formula; space group; case; theory; remark; result; experimental value
ThCr2Si2-type LaCo2P2; I4/mmm; -; r2SCAN; -; "DOS within ~0.2 eV of EF 0.590 states/eV per atom; spin polarisation in the vicinity of the Fermi level 24.50 %; max. atomic spin moment ms 0.641 μ_B"; ordered moment 0.44 μB (for Co, by neutron diffraction, on a polycrystal)
Ga3N2As; Imm2; under +6.75% shear between [100] and [010]; LDA; -; "DOS within ~0.2 eV of EF 0.044 states/eV per atom; elastic strain energy 9.488 meV per atom; shear component of the stress tensor 3.180 GPa"; -
WTiS2Te2; P-6m2; -; PBE+D3(BJ); -; "DOS within ~0.2 eV of EF 0.555 states/eV per atom; max. atomic spin moment ms 0.204 μ_B"; -
HfCrTaN3; P3m1; using the HfTiTaN3 cell parameters; LDA; -; "DOS within ~0.2 eV of EF 0.381 states/eV per atom; spin polarisation in the vicinity of the Fermi level -13.37 %; max. atomic spin moment ms 2.003 μ_B"; -
HfPtSi2; Pmc2_1; (010) plane strained biaxially by -2.4%; PBE; -; "DOS within ~0.2 eV of EF 0.462 states/eV per atom; elastic strain energy 10.41 meV per atom; avg. in-plane stress (+ = tension) -4.339 GPa"; -
Sr2RuTaO6; P4/mmm; -; PBE; -; "DOS within ~0.2 eV of EF 0.316 states/eV per atom; spin polarisation in the vicinity of the Fermi level -23.76 %; max. atomic spin moment ms 0.587 μ_B"; -
NaLiTe2; P6_3/mmc; -; PBEsol+D3(BJ); doubtful; DOS within ~0.2 eV of EF 0.062 states/eV per atom; -
Pt6AgIn; P4/mmm; (110) plane strained biaxially by +2%; SCAN; -; DOS within ~0.2 eV of EF 0.898 states/eV per atom; -
MoP; Fm-3m; -; LDA (VWN); -; "DOS within ~0.2 eV of EF 1.192 states/eV per atom; mean Fermi velocity ⟨vF⟩ 3.894 10⁵ m/s"; -
Ba2ZrFeO6; Fm-3m; at 12 gigapascals; PBEsol; -; "DOS within ~0.2 eV of EF 0.351 states/eV per atom; spin polarisation in the vicinity of the Fermi level -99.95 %; max. atomic spin moment ms 1.572 μ_B"; -
V3RuCo2Si3; Imm2; -; LAK; -; DOS within ~0.2 eV of EF 0.443 states/eV per atom; -
Mn2Fe5Pt; Amm2; -; PBE; -; "DOS within ~0.2 eV of EF 1.239 states/eV per atom; spin polarisation in the vicinity of the Fermi level 12.52 %; max. atomic spin moment ms 2.374 μ_B"; -
Ni2AsSb; P-6m2; at 8 gigapascals; PBE; -; "DOS within ~0.2 eV of EF 0.488 states/eV per atom; mean Fermi velocity ⟨vF⟩ 6.061 10⁵ m/s"; -
TaSi4C2Ge3; R3m; -; vdW-DF; -; DOS within ~0.2 eV of EF 0.340 states/eV per atom; -
niobium hemicarbide (Nb2C); P-3m1; under uniaxial strain of -0.75% in the [11-20] direction; PBE; -; "DOS within ~0.2 eV of EF 0.453 states/eV per atom; elastic strain energy 0.663 meV per atom; uniaxial stress σ (positive in tension) -1.924 GPa"; -
PdNiV; P4/nmm; -; r2SCAN; -; "DOS within ~0.2 eV of EF 0.847 states/eV per atom; spin polarisation in the vicinity of the Fermi level 58.60 %; max. atomic spin moment ms 1.427 μ_B"; -